With DFT-PBEsol, we obtain for hexagonal KZn₄SnAs₂ (P6̄m2, no. 187) a volume of 22.3 Å³ per atom.

Calculations on hexagonal BaIn₄Sn (P6/mmm, no. 191) with DFT-r2SCAN yield a volume of 29.7 Å³ per atom.

As measured, RbLiMo3O10 (Pnma) has a volume of 14.59 Å³/atom (296 K, diffraction). Calculations on orthorhombic RbLiMo₃O₁₀ (Pmma, no. 51) with DFT-r2SCAN yield a volume of 14.4 Å³ per atom.

Calculations on rhombohedral Ca₄Ga₂As₂S₃ (R3̄m, no. 166) with DFT-r2SCAN yield a volume of 23.0 Å³ per atom.